First-principles data

GGA-PBE gives MgAg2 (space group #63) a density ρ of 7.300 g/cm³, an average nearest-neighbour interatomic distance of 2.862 Å, a unit cell dimension a of 9.028 Å, a b of 4.982 Å, a lattice parameter c of 4.856 Å and a shortest Ag nearest-neighbor distance of 2.862 Å.

GGA-PBEsol predicts that CrTaNb2N4 (space group #166) has a density ρ of 9.858 g/cm³, an average nearest-neighbour interatomic distance of 2.137 Å, a unit cell dimension a of 3.061 Å, a lattice parameter c of 29.58 Å and a mean bond length between the Cr site and its 6 nearest neighbours of 2.073 Å.

PBE+D3(BJ) predicts that SnCl4 (space group #13) has a density ρ of 3.209 g/cm³, a unit cell dimension a of 6.327 Å, a b of 7.238 Å, a lattice parameter c of 6.206 Å, a conventional-cell β of 108.4 ° and a mean bond length between the Sn site and its 6 nearest neighbours of 2.492 Å.

rev-vdW-DF2 gives PbCuO2 (space group P4mm) a density ρ of 8.439 g/cm³, an average nearest-neighbour interatomic distance of 2.077 Å, a unit cell dimension a of 3.906 Å, a lattice parameter c of 3.905 Å and a mean bond length between the Cu site and its 4 nearest neighbours of 1.966 Å.

GGA-PBEsol predicts that TiVO4 (space group I-4m2) (started as F222) has a density ρ of 4.128 g/cm³, an average nearest-neighbour interatomic distance of 1.908 Å, a unit cell dimension a of 3.740 Å, a lattice parameter c of 9.363 Å and a shortest V nearest-neighbor distance of 1.900 Å.

GGA-PBEsol gives NaCuCdTe2 (space group P-4m2) a density ρ of 5.504 g/cm³, an average nearest-neighbour interatomic distance of 2.808 Å, a unit cell dimension a of 4.503 Å, a lattice parameter c of 6.758 Å and a mean bond length between the Cd site and its 4 nearest neighbours of 2.826 Å.

As measured, TiC (P63/mmc) has a = 3.06 Å (hexagonal martensite, deformation-induced martensite). As measured, TiC (face-centred cubic, Fm-3m) has a density of 4.93 g/cm³ (298 K). GGA-PBEsol predicts that TiC (space group #194) has a density ρ of 4.206 g/cm³, an average nearest-neighbour interatomic distance of 2.069 Å, a unit cell dimension a of 3.583 Å, a lattice parameter c of 4.252 Å and a mean bond length between the Ti site and its 4 nearest neighbours of 2.083 Å.

GGA-PBEsol gives Fe7Pt4Ni3 (space group #6) a density ρ of 12.95 g/cm³, an average nearest-neighbour interatomic distance of 2.515 Å, a unit cell dimension a of 5.805 Å, a b of 3.666 Å, a lattice parameter c of 8.201 Å and a conventional-cell β of 98.25 °.

As measured, HfRu (Pm-3m) has a = 3.225 Å (diffraction). GGA-PBE gives CsCl-type HfRu a density ρ of 13.56 g/cm³, an average nearest-neighbour interatomic distance of 2.812 Å, a unit cell dimension a of 3.247 Å and a mean bond length between the Hf site and its 8 nearest neighbours of 2.812 Å.

r²SCAN gives PdCuSnBi (space group P3m1) a density ρ of 9.950 g/cm³, an average nearest-neighbour interatomic distance of 2.687 Å, a unit cell dimension a of 4.227 Å, a lattice parameter c of 5.366 Å and a mean bond length between the Pd site and its 8 nearest neighbours of 2.768 Å.

GGA-PBE gives Fe5Pt3 (space group Cmmm) a density ρ of 13.25 g/cm³, an average nearest-neighbour interatomic distance of 2.641 Å, a unit cell dimension a of 7.525 Å, a b of 7.569 Å, a lattice parameter c of 3.803 Å and a mean bond length between the Pt site and its 8 nearest neighbours of 2.659 Å.

GGA-PBEsol predicts that ScAlN2 (space group R-3m) has a density ρ of 4.261 g/cm³ and an average nearest-neighbour interatomic distance of 2.111 Å.